Formula; Symmetry; System; Functional; Remark; V/N [Å³ per atom]; observed
TiPdGe; Pnma; -1% equibiaxial strain in (100); PBEsol; -; 15.0; unstrained TiPdGe (P-62m): volume = 15.52 Å³/atom (293 K, diffraction)
CoNbO₃; R-3; -; PBEsol; not the ground state; 10.6; -